Calculated properties

[PBEsol+SOC] HNiOCl [R3m], (010) surface, 4.9 Å film: maximum local spin moment = 1.511 μB, maximum on-site orbital magnetic moment (absolute value) = 0.174 μB
[SevenNet-0+D3(BJ) (machine-learned potential)] CdTe [Pnma] (remark: doubtful: it relaxed to a cell whose proportions differ from the given one's by over 8%): average volume per atom = 32.0 Å^3/atom [expt.: CdTe (F-43m): volume 34.01 Å³/atom (diffraction)]
[PET-MAD-S 1.6 (machine-learned potential)] Hf2WAl3 [R-3m], substitutional tin on the aluminum site (Sn_Al), site fraction 1/12: energy of substitution = 0.92 eV
[DFT-r2SCAN] ordered In0.75Ga0.25Se0.25S0.75 [Pm], neutral vacancy on the indium sublattice (V_In) (next to 1 In, 2 S and 1 Se), relative to the pure elements, supercell of 32 atoms: defect formation enthalpy ΔH_f = 3.81 eV
[r2SCAN+SOC] Au13Cu3 [Amm2], substitutional platinum on the gold site (Pt_Au) (site 4 of 7), site fraction 1/26 (remark: doubtful: it includes the strain energy of another functional's geometry): energy of substitution = 0.08 eV
[r2SCAN+rVV10] TiNiCu2 (010) surface [P21/m], 3.8 Å thin film: work function φ = 4.41 eV
[DFT-r2SCAN] HfPdSi [Pnma], neutral aluminum interstitial (Al_i), relative to the pure elements, supercell of 24 atoms: defect formation enthalpy ΔH_f = 5.15 eV
[DFT-HSE06] FrAt (110) surface [Pm-3m], 13.2 Å thin film: theoretical minimum direct energy gap = 3.279 eV
[DFT-PBEsol] Ti2NbSi6 [C222], substitutional arsenic on the silicon site (As_Si) (14-fold site), site fraction 1/24: density of states within about 0.4 eV of the Fermi energy = 0.310 states/eV per atom
[DFT-r2SCAN] Rb2MgHF3 (100) surface [Immm], 8.1 Å thin film: electron affinity χ = 0.30 eV
[DFT-r2SCAN] ScFeGe [I4/mmm] (remark: doubtful: it includes the strain energy of another functional's geometry): formation enthalpy = -0.47 eV atom⁻¹
[r2SCAN+rVV10+SOC] ordered InP0.25As0.5Sb0.25 [P-4m2], substitutional selenium on the phosphorus site (Se_P), site fraction 1/4: energy of substitution = -0.02 eV
[DFT-r2SCAN] TiFeAs [P-62m]: density of states within about 0.4 eV of the Fermi energy = 0.732 states/eV per atom
[DFT-HSE06] Ba2N2F (010) surface [C2/c], 6.2 Å thin film (remark: doubtful: this k-mesh is coarse for a metal): work function φ = 1.65 eV
[SevenNet-0+D3(BJ) (machine-learned potential)] CaP2N4 [Cc], substitutional molybdenum on the phosphorus site (Mo_P) (site 2 of 2), site fraction 1/8: energy of substitution = 1.85 eV
[SevenNet-l3i5 (machine-learned potential)] TaNbN2 [P-3m1]: formation enthalpy = -0.96 eV atom⁻¹
[r2SCAN+rVV10] ordered Mg0.5Zn0.5S (11-20) surface [P3m1], 9.7 Å thin film: E_vac − E_VBM = 6.50 eV
[PET-OMat-S (machine-learned potential)] CaMg8Cu4 [C2/m], neutral vacancy on the magnesium sublattice (V_Mg) (12-fold site), relative to the pure elements, supercell of 26 atoms: defect formation enthalpy ΔH_f = 0.87 eV
[MACE-MPA-0+D3(BJ) (machine-learned potential)] CdSnP2 chalcopyrite, substitutional titanium on the tin site (Ti_Sn), site fraction 1/8: energy of substitution = -0.57 eV
[DFT-r2SCAN] Ag2In2STeSe2 [C2]: average volume per atom = 28.5 Å^3/atom
[r2SCAN+rVV10] K2PtSb2 (100) surface [Cmcm], 13.8 Å thin film: electron affinity χ = 2.48 eV
[TASK] ordered HfS0.5Se1.5, substitutional arsenic on the sulfur site (As_S) in a sheet, 25% As substitution (remark: doubtful): work function φ = 6.15 eV
[DFT-PBEsol] LaZnAl [C2/m]: incompressibility = 59 GPa
[DFT-PBEsol] Ba2InGaO5 [Ima2], substitutional cadmium on the gallium site (Cd_Ga), site fraction 1/4: cell length a = 15.82 Å, lattice constant b = 6.123 Å, cell length c = 5.918 Å, mean dopant–neighbour distance over the 4 closest atoms = 2.120 Å, relative change in volume per atom = 2.666 %
[DFT-r2SCAN] Ta3VFe4P4 [Pm]: density of states within about 0.4 eV of the Fermi energy = 0.454 states/eV per atom, ΔE_mix vs. Pnma VFeP and Pnma TaFeP = 4.452 meV atom⁻¹
[HSEsol] Ti4Ni2P3 [Amm2]: density of states within about 0.2 eV of the Fermi energy = 0.360 states/eV per atom
[DFT-r2SCAN] HfGeSe [P4/nmm], (100) surface, 11.1 Å film: surface energy σ = 1.27 J/m^2
[DFT-HSE06] Sc6RuGe2 (10-10) surface [P-62m], 18.7 Å thin film: density of states within about 0.2 eV of the Fermi energy = 0.610 states/eV per atom
[DFT-PBEsol] fischesserite Ag3AuSe2, substitutional magnesium on the gold site (Mg_Au), site fraction 1/4: energy of substitution = -0.82 eV
[DFT-HSE06] B2 NiAl [Pm-3m], substitutional hafnium on the aluminum site (Hf_Al), 12.5% Hf substitution: density of states within about 0.4 eV of the Fermi energy = 0.350 states/eV per atom
[r2SCAN+D3(BJ)] CsSc2F7 [Cmmm], neutral F interstitial, 30-atom cell: net magnetic moment of the simulation cell (spin only) = 1 μB, maximum local spin moment = 0.489 μB
[DFT-PBEsol] Ga6AsN5 [P31m]: average volume per atom = 12.8 Å^3/atom